Simulation summary

Formula; Symmetry; Case; Functional; Remark; Result; experimental value
KSb; P21/c; on the r2SCAN+rVV10 structure; r²SCAN0; -; theoretical direct gap E_g^dir 2.02 eV; band gap 0.9 eV
SnGeS3; P21/c; -; r²SCAN0; -; "lattice constant a 7.576 Å; lattice parameter b 10.936 Å; lattice constant c 6.810 Å; beta 106.44 deg"; b = 10.22, c = 6.873 Å (on the paper's own axes)
periclase (MgO); -; -; r2SCAN meta-GGA; without LO-TO splitting; highest optical phonon frequency at Γ 399 cm⁻¹; highest zone-centre phonon 396 cm⁻¹ (rocksalt, single crystal, 300 K, infrared spectroscopic ellipsometry)
greenockite (CdS); -; -; PBE0; without LO-TO splitting; highest optical phonon frequency at Γ 297 cm⁻¹; CdS (F-43m): highest zone-centre phonon 246 cm⁻¹ (film, 4.1 nm, 100 K, in situ resonant Raman)
α-quartz-type GaAsO4; P3121; -; revPBE; -; "elastic modulus C33 79.4 GPa; elastic modulus C44 30.1 GPa; elastic modulus C66 18.3 GPa"; C33 103.5 GPa (single crystal, Brillouin spectroscopy), C44 30.7 GPa (single crystal, Brillouin spectroscopy), C66 19.1 GPa (by Brillouin spectroscopy, on a single crystal)
Eu2O2(SO4); C2/c; -; revPBE+D3; -; "longitudinal acoustic velocity (v_L) 4.99 km s⁻¹; transverse sound velocity 2.54 km s⁻¹; Debye temp. 363 K"; Debye temperature 360 K (powder, calorimetric, common value for Y, La and Eu compounds, +/-50 K, heat-pulse calorimetry)
berndtite (SnS2); P-3m1; -; r²SCANh; -; static relative permittivity 11.9; static permittivity 6.2 (along c, infrared reflectivity)
orthorhombic Ba2SiO4; -; -; HSE06+D3; -; enthalpy of formation -3.24 eV atom⁻¹; formation enthalpy -2272.3 kJ/mol (orthorhombic, 298 K)